At the CAM-B3LYP level, a Zr-on-Hf substitution in hafnium nickel aluminum antimonide Hf2Ni2AlSb (space group Fdd2) (1 in 8) shows a calculated widest gap near the Fermi level of 2.854 eV and a calculated gap between filled and empty levels of 2.854 eV.

At the DFT (LDA) level, the neutral Cu self-interstitial in beryllium copper chloride BeCu2Cl4 (space group I-42m) (35-atom cell) (remark: doubtful: the moment doesn't fit the electron count, so bands are partly filled on this k-mesh) shows a calculated widest gap near the Fermi level of 0.980 eV and a calculated gap between filled and empty levels of 0.000 eV.

According to PBE0+SOC, a Sb-on-Bi substitution (3-fold site) in Bi2Te2S (space group P-1) (1 in 12) (remark: doubtful: the cells may differ in a second way, such as a distortion that only some of them made, so their differences needn't come from the stated change) has a calculated widest gap near the Fermi level of 0.882 eV and a calculated gap between filled and empty levels of 0.882 eV. In the lab, undoped Bi2Te2S (R-3m) shows a band gap of 0.22 eV (polycrystal, from the Seebeck coefficient against temperature).

According to DD-r2SCANH, delafossite AgAlO2 (space group R-3m) has a calculated widest gap near the Fermi level of 3.167 eV and a calculated gap between filled and empty levels of 3.167 eV. Measurements on AgAlO2 (R-3m) find an optical gap of 3.6 eV (powder, diffuse reflectance).

According to DD-RSH-CAM, a Tl-on-Al substitution in chalcopyrite copper aluminium diselenide (space group I-42d) (1 in 10) has a calculated widest gap near the Fermi level of 2.080 eV and a calculated gap between filled and empty levels of 2.080 eV. In experiments on undoped CuAlSe2 (chalcopyrite, I-42d), the band gap is 2.7 eV (298 K).

According to hybrid DFT (HSE06), chalcopyrite copper indium sulfide (space group I-42d) has a calculated widest gap near the Fermi level of 1.315 eV and a calculated gap between filled and empty levels of 1.315 eV. As measured, it has a band gap of 1.53 eV (chalcopyrite, 300 K).

According to DFT (LDA), Cd6S4SeTe (space group R3) has a calculated widest gap near the Fermi level of 0.509 eV and a calculated gap between filled and empty levels of 0.509 eV.

According to hybrid DFT (HSE06), a Ge-on-Sb substitution in ordered In0.25Ga0.75P0.75Sb0.25 (space group Pmm2) (1 in 4) has a calculated widest gap near the Fermi level of 0.342 eV and a calculated gap between filled and empty levels of 0.000 eV.

According to r2SCAN+D3(BJ), the neutral F interstitial in francium rubidium silver arsenide FrRb2Ag3As2 (space group R-3m) (32-atom cell) has a calculated widest gap near the Fermi level of 0.925 eV and a calculated gap between filled and empty levels of 0.000 eV.

At the vdW-DF-C09 level, a neutral Hg-site vacancy (next to 4 Se) in ordered Cd0.625Hg0.375Se0.75Te0.25 (space group P1) (32-atom cell) shows a calculated widest gap near the Fermi level of 0.334 eV and a calculated gap between filled and empty levels of 0.000 eV.

At the DFT (LDA) level, GaAl5P4As2 (space group Cm) shows a calculated widest gap near the Fermi level of 1.437 eV and a calculated gap between filled and empty levels of 1.437 eV.

According to MGGAC, the neutral H interstitial in SrNiTeO6 (space group P312) (27-atom cell) has a calculated widest gap near the Fermi level of 1.004 eV and a calculated gap between filled and empty levels of 1.004 eV.

According to CAM-B3LYP, Zr substituting for Al in AlN (space group F-43m) (1 in 27) has a calculated widest gap near the Fermi level of 6.086 eV and a calculated gap between filled and empty levels of 0.000 eV. Measurements on undoped AlN (zinc blende, F-43m) find a band gap of 5.34 eV (indirect).

According to hybrid DFT (HSE06), a S-on-O substitution (next to 1 Lu and 2 Ta) in lutetium tantalate (space group C2/m) (1 in 24) has a calculated widest gap near the Fermi level of 4.348 eV and a calculated gap between filled and empty levels of 4.348 eV.

According to hybrid DFT (HSE06), a neutral Bi-site vacancy in strontium aluminum bismuth oxide Sr2AlBiO6 (space group P21/c) (40-atom cell) (remark: doubtful: two programs disagree under PBEsol) has a calculated widest gap near the Fermi level of 0.842 eV and a net spin moment of the cell of 5 μB.

At the r2SCANh level, the bismuth gallium oxide BiGaO3 (space group P21/c) shows a calculated widest gap near the Fermi level of 4.255 eV and a calculated gap between filled and empty levels of 4.255 eV.

At the MVS level, K2WO3S (space group P-1) shows a calculated widest gap near the Fermi level of 4.331 eV and a calculated gap between filled and empty levels of 4.331 eV.

At the HLE16 level, cinnabar (mercuric sulfide) shows a calculated widest gap near the Fermi level of 1.904 eV and a calculated gap between filled and empty levels of 1.904 eV. When it is measured, the band gap is 2.0 eV (α (cinnabar, hexagonal)).

According to HSE06+D3(BJ), neutral Zr on the Hf site in ordered Hf0.5Zr0.5Se1.5Te0.5 (space group C2/m) (36-atom cell) has a calculated widest gap near the Fermi level of 0.379 eV and a calculated gap between filled and empty levels of 0.379 eV.

According to HSE06+D3(BJ), a S-on-O substitution (site 3 of 6) in cadmium tin zinc oxide CdSn3Zn2O6 (space group Pm) (1 in 12) has a calculated widest gap near the Fermi level of 0.725 eV and a calculated gap between filled and empty levels of 0.725 eV.

According to HSE06+D3, a neutral Mg interstitial in Mg3CdSn2O6 (space group Pm) (24-atom cell) has a calculated widest gap near the Fermi level of 1.006 eV and a calculated gap between filled and empty levels of 1.006 eV.

According to TM, zinc germanium nitride (space group I-42d) has a calculated widest gap near the Fermi level of 1.633 eV and a calculated gap between filled and empty levels of 1.633 eV. Experimentally, ZnGeN2 (Pna21) has a band gap of 3.4 eV (vapor-liquid-solid grown, photoluminescence).

At the DFT (r2SCAN) level, an I-on-Te substitution (site 1 of 2) in ordered AgInSe0.5Te1.5 (space group C2) (8.33% I) shows a calculated widest gap near the Fermi level of 0.465 eV and a calculated gap between filled and empty levels of 0.000 eV.

At the hybrid DFT (HSE06) level, TlSe-type In0.5Ga0.5Te (space group I4/mcm) shows a calculated widest gap near the Fermi level of 0.226 eV and a calculated gap between filled and empty levels of 0.226 eV.

At the Hartree-Fock level, neutral K on the Na site in potassium sodium sulfide KNaS (space group P4/nmm) (24-atom cell) shows a calculated widest gap near the Fermi level of 9.761 eV and a calculated gap between filled and empty levels of 9.761 eV.

According to MN15, an As-on-N substitution (next to 2 Al and 2 Ga) in Ga3Al2N2P3 (space group Cm) (1 in 6) has a calculated widest gap near the Fermi level of 2.630 eV and a calculated gap between filled and empty levels of 2.630 eV.

According to r2SCANh, Tl11HgNb4S16 (space group I-4m2) has a calculated widest gap near the Fermi level of 1.092 eV, a calculated gap between filled and empty levels of 0.796 eV and a largest spin moment on one atom of 0.333 μB.

At the HISS level, an I-on-Br substitution (site 1 of 4) in molybdenum tribromide (space group Pmmn) (1 in 24) shows a calculated widest gap near the Fermi level of 3.637 eV, a calculated gap between filled and empty levels of 3.637 eV, a net spin moment of the cell of 0.000 μB and a largest spin moment on one atom of 2.292 μB.

According to B1WC, a neutral Se-site vacancy (next to 3 Pb and 3 Sn) in Pb3Sn3S4Se2 (space group P3m1) (36-atom cell) (remark: doubtful: the cells may differ in a second way, such as a distortion that only some of them made, so their differences needn't come from the stated change) has a calculated widest gap near the Fermi level of 0.843 eV and a calculated gap between filled and empty levels of 0.843 eV.

According to SCAN+rVV10, InCrO3 (space group R-3) has a calculated widest gap near the Fermi level of 2.066 eV and a calculated gap between filled and empty levels of 2.066 eV.

At the hybrid DFT (HSE06) level, PbFCl-type calcium hydride chloride shows a calculated widest gap near the Fermi level of 5.034 eV and a calculated gap between filled and empty levels of 5.034 eV.

At the WC level, MgCdSi2P4 (space group I-4) shows a calculated widest gap near the Fermi level of 1.403 eV and a calculated gap between filled and empty levels of 1.403 eV.